orthorhombic ordered Zr0.5Ti0.5Si (Pmmn) by PET-OMat-S (machine-learned potential) → softest optical mode frequency at q = 0 (negative if unstable) 43.70 1/cm
tetragonal ordered Sn0.25Si0.75 (P-4m2) by PET-OMAD-S (machine-learned potential) → softest optical mode frequency at q = 0 (negative if unstable) 85.39 1/cm
orthorhombic Cr2HfZrN4 (Cmmm), (001) in-plane biaxial strain of -4.5% by PBE → longest center-to-vertex distance in the Zr coordination polyhedron 2.212 Å, out-of-plane strain normal to (001) 2.747 %
TiMoSe4 (P-6m2), +2% uniaxial strain along [0001], other dimensions held by LDA → energy difference ΔE with respect to the unstrained lattice 0.981 meV atom⁻¹, uniaxial stress (tension positive) 0.805 GPa
hexagonal Ta3PbS6 (P63/mcm) by LDA → density ρ 7.584 g/cm3, ⟨dNN⟩ 2.483 Å, lattice parameter along the a axis 5.699 Å, lattice constant c 14.67 Å, average nearest-neighbor distance at the 6-coordinate Pb site 2.866 Å; vs observed: c = 14.84 Å (single crystal, single-crystal XRD of)
Ti3Ag (Pm-3m), +2% biaxial strain in the (001) plane, other dimensions held by PBEsol (remark: doubtful: differences from other cells or methods may come from unequal k-meshes, smearings or other settings) → magnetization M 0.00 μB per atom
trigonal TaWC2 (P-3m1) by PBE → E_f -0.10 eV/atom
rhombohedral Ga4InP4As (R3m) by r2SCAN → conduction-band effective mass 0.17 m_e